Simulation summary

Within HSE06, Mo₂IrRh (P4/mmm, tetragonal) is found to have a V/N of 14.4 A^3/atom.
Ag₂CdSiSe₃Te (Cm, monoclinic) ((100) in-plane biaxial strain of +1.5%) was studied in SOGGA, where its V/N equals 26.3 A^3/atom.
chalcopyrite ZnGeSb₂ (I-42d, tetragonal) ((001) in-plane biaxial strain of +3%) was studied in HSE06, where its V/N equals 29.5 A^3/atom.
Within PET-OMat-S (machine-learned potential), Y3Fe2Mg (P4/mmm) is found to have a V/N of 21.8 A^3/atom.
TiMnRhSi (F-43m, cubic) was studied in SCAN, where its V/N equals 12.5 A^3/atom.
NbAs (I4₁md, tetragonal) ((100) in-plane biaxial strain of -1.2%) was studied in HSE06, where its V/N equals 17.0 A^3/atom. In the lab, unstrained NbAs (I41md) shows a volume of 17.39 Å³/atom (diffraction).
Within PBEsol, PdF3 (R-3c) is found to have a V/N of 13.3 A^3/atom. In the lab, it shows a volume of 12.78 Å³/atom (diffraction).
Mo₃W₂Ru (P4/mmm, tetragonal) was studied in r2SCAN, where its V/N equals 15.5 A^3/atom.
Within PBEsol, InAl2PAs2 (P3m1) (-1% uniaxial strain along [0001]) is found to have a V/N of 23.6 A^3/atom.
Within r2SCAN, Sc₃MoSn₂N₂ (P3m1, trigonal) is found to have a V/N of 16.2 A^3/atom.
Sc3Sb2Se (Immm) (-1.2% uniaxial strain along [100]) was studied in PBEsol, where its V/N equals 22.7 A^3/atom.
Within HSE03, Mn₂FeGe (F-43m, cubic) (remark: doubtful) is found to have a V/N of 15.1 A^3/atom.
Within PET-OMAD-S (machine-learned potential), SrLi (P4/mmm, tetragonal) is found to have a V/N of 36.5 A^3/atom.
Ba₄PBiO (I4mm, tetragonal) was studied in vdW-DF-cx, where its V/N equals 34.2 A^3/atom.
Within vdW-DF3-opt2, WSiC₂ (Pmc2₁, orthorhombic) is found to have a V/N of 11.1 A^3/atom.
Within r2SCAN, NaBiSe₂ (R-3m, rhombohedral) is found to have a V/N of 26.9 A^3/atom.
Within PET-MAD-S 1.6+D3(BJ) (machine-learned potential), fluorite-type SrCl2 (Fm-3m) (-3% biaxial strain in the (001) plane) is found to have a V/N of 26.8 A^3/atom. In the lab, unstrained SrCl2 (Fm-3m) shows a volume of 28.30 Å³/atom (diffraction).
TiPt₆Pd (P4/mmm, tetragonal) (under 10 GPa pressure) was studied in LDA, where its V/N equals 14.1 A^3/atom.
Within N12, B1 PbSe (-3.6% strain applied along the [111] axis) is found to have a V/N of 28.7 A^3/atom. Experimentally, unstrained PbSe (Fm-3m) has a volume of 28.45 Å³/atom (120 K, diffraction).
rock-salt GaN (Fm-3m, cubic) ((111) in-plane biaxial strain of -2%) was studied in MS2, where its V/N equals 9.2 A^3/atom. As measured, unstrained GaN (P63mc) has a volume of 11.52 Å³/atom (diffraction).
MgLaNi₂P₂ (P-3m1, trigonal) ((11-20) in-plane biaxial strain of -0.5%) was studied in HSE06, where its V/N equals 15.7 A^3/atom.
InScAl₃N₅ (R3m, rhombohedral) was studied in LDA, where its V/N equals 11.9 A^3/atom.
Within Stillinger-Weber (force field), HgCdSSe (P6₃mc, hexagonal) is found to have a V/N of 26.4 A^3/atom.
Within PBEsol, KMg₄Bi₃ (R-3m, rhombohedral) is found to have a V/N of 31.7 A^3/atom.
InGa₃PAs₃ (Amm2, orthorhombic) was studied in PBEsol, where its V/N equals 23.3 A^3/atom.
Y4Ga2Al (R-3m) was studied in HSE06, where its V/N equals 25.6 A^3/atom.
Hf₂NiAl₃ (R-3m, rhombohedral) was studied in r2SCAN, where its V/N equals 16.1 A^3/atom.
RhPtCuAl (Pmmm) was studied in r2SCAN, where its V/N equals 13.3 A^3/atom.
Within WC, LiGaO₂ (I-42d, tetragonal) is found to have a V/N of 10.9 A^3/atom. As measured, LiGaO2 (Pna21) has a volume of 10.75 Å³/atom (diffraction).
Within r2SCAN, Y₂SnSe₄ (C2/m, monoclinic) is found to have a V/N of 29.7 A^3/atom.
Within vdW-DF3-opt2, PdAuIn₂ (P4/mmm, tetragonal) is found to have a V/N of 18.9 A^3/atom.
Within PBEsol, CoAlSi (P2₁/m, monoclinic) (under 6 GPa pressure) is found to have a V/N of 12.9 A^3/atom.